Calculated properties

Calculations on RaC<sub>2</sub>O<sub>4</sub>·H<sub>2</sub>O [C2/m, #12] with DFT-r2SCAN yield a cell volume per atom of 12 Å^3/atom.

With r²SCAN+rVV10, we obtain for TiNaCsS<sub>3</sub> [C2/c, #15] a cell volume per atom of 26 Å^3/atom.

With DFT-r2SCAN, we obtain for Zn<sub>3</sub>Pd [Pmmn, #59] a cell volume per atom of 14 Å^3/atom.

With r²SCAN+rVV10, we obtain for TlErS2 [R-3m] a cell volume per atom of 25 Å^3/atom. In the lab, it shows a volume of 25.43 Å³/atom (diffraction).

With r²SCAN+rVV10, we obtain for C<sub>25</sub>H<sub>31</sub>O<sub>2</sub>Rh [P1, #1] a cell volume per atom of 8 Å^3/atom.

Calculations on La3Pd3Pt [Imm2] with DFT-r2SCAN yield a cell volume per atom of 24 Å^3/atom.

Calculations on WOBr<sub>4</sub> [I4, #79] with r²SCAN+rVV10 yield a cell volume per atom of 26 Å^3/atom.

Calculations on Hf2ZrNbN [P4/mmm] with DFT-r2SCAN yield a cell volume per atom of 18 Å^3/atom.

With DFT-r2SCAN, we obtain for Zn<sub>4</sub>Ru<sub>2</sub>Y<sub>3</sub> [C2/m, #12] a cell volume per atom of 19 Å^3/atom.

Calculations on MnIrAl2 [I4/mmm] with DFT-r2SCAN yield a cell volume per atom of 14 Å^3/atom.

With DFT-r2SCAN, we obtain for La2V2N5 [P1] a cell volume per atom of 14 Å^3/atom.

With r²SCAN+rVV10, we obtain for Cu<sub>5</sub>K<sub>2</sub>Te<sub>5</sub> [Cmcm, #63] a cell volume per atom of 25 Å^3/atom.